First-principles data

LAK run on B2CNi2Tm (space group #139) finished: atomic volume = 10.8 Å3/atom
HSE06+D3 run on Cs (space group #229) finished: single-crystal elastic constant C33 = 2.7 GPa, single-crystal elastic constant C44 = 1.7 GPa, single-crystal elastic constant C66 = 1.7 GPa; vs experiment: C44 1.48 GPa (bcc, single crystal, 78 K)
DFT (PBE) run on B6Ba (space group #221) finished: atomic volume = 11.1 Å3/atom; vs experiment: volume 11.11 Å³/atom (diffraction)
DD-RSH-CAM with spin-orbit coupling run on defect chalcopyrite CdGa2S4 (space group I-4), on the r2SCAN structure finished: theoretical minimum direct band gap = 3.89 eV; vs experiment: smallest direct gap 3.25 eV (thiogallate, 300 K, forbidden transition, optical)
r2SCAN+rVV10 run on zinc-blende InP finished: atomic volume = 25.5 Å3/atom; vs experiment: volume 25.27 Å³/atom (diffraction)
optB86b-vdW run on perovskite GaNdO3 finished: vL = 6.16 km s⁻¹, transverse sound velocity = 3.30 km s⁻¹, characteristic Debye temperature Θ = 481 K; vs experiment: Debye temperature 514.2 K (77 K, from elastic constants, ultrasonic elastic constants)
optB88-vdW run on KSb (space group #14) finished: heat of formation = -0.52 eV/atom; vs experiment: formation enthalpy -82.42 kJ/mol (298.15 K, National Bureau of Standards selected value)
r2SCAN-L run on monoclinic Cu2GeS3 (space group #9) finished: heat of formation = -0.38 eV/atom; vs experiment: formation enthalpy -214 kJ/mol, or -0.369 eV per atom (by electromotive force measurements)
PBE+D3 run on AlBr3 (space group #14) finished: atomic volume = 32.8 Å3/atom; vs experiment: volume 33.86 Å³/atom (diffraction)
MS2 run on Ge3Ti5 (space group #193) finished: spin magnetic moment of Ti = 0.00 μB
r2SCAN+D4 run on Co2SiTi (space group #225) finished: spin magnetic moment of Co = 1.16 μB, spin magnetic moment of Ti = 0.12 μB
r2SCAN+rVV10 run on ZnMoO4 (space group P-1) finished: heat of formation = -1.99 eV/atom; vs experiment: formation enthalpy -1139.7 kJ/mol
rVV10 run on CCs2O3 (space group #14) finished: lattice parameter along the a axis = 6.177 Å, unit-cell edge length b = 10.481 Å, length of lattice vector c = 7.748 Å, β = 97.69 degrees
HSE06+D3 run on matlockite-type BiIO (remark: without LO-TO splitting) finished: ω_max(Γ) = 462 cm^-1
rVV10 run on alpha-KHF2 (space group I4/mcm) finished: heat of formation = -2.37 eV/atom; vs experiment: formation enthalpy -927.7 kJ/mol, or -2.404 eV/atom (298.15 K)
vdW-DF2 run on hexagonal InSc3 (space group #194) finished: atomic volume = 24.1 Å3/atom; vs experiment: volume 23.13 Å³/atom (diffraction)
HSEsol run on La2O2Te (space group #139) finished: heat of formation = -3.24 eV/atom
rVV10 run on Heusler InPd2Ti finished: lattice parameter along the a axis = 6.494 Å; vs experiment: a = 6.365 Å
mTASK run on RbSc(SeO3)2 (space group P63mc), on the r2SCAN structure finished: theoretical band gap = 5.73 eV; vs experiment: optical gap 4.9 eV (298 K, UV-vis diffuse reflectance)
DFT-LDA run on berthierite (FeS4Sb2) (space group #62) finished: spin magnetic moment of Fe = 0.00 μB
AM05 run on AlFe (space group #221) finished: heat of formation = -0.33 eV/atom; vs experiment: formation enthalpy -50 kJ/mol (thermochemical measurement)
r2SCANh run on scheelite-type BaO4W (space group #88) finished: high-frequency dielectric constant = 3.17
LAK run on mullite-type AlBO4Pb finished: B0 = 89 GPa
r2SCAN-L run on orthorhombic Ca2Ge finished: atomic volume = 27.5 Å3/atom; vs experiment: Ca2Ge (P63mc): volume 31.39 Å³/atom (diffraction)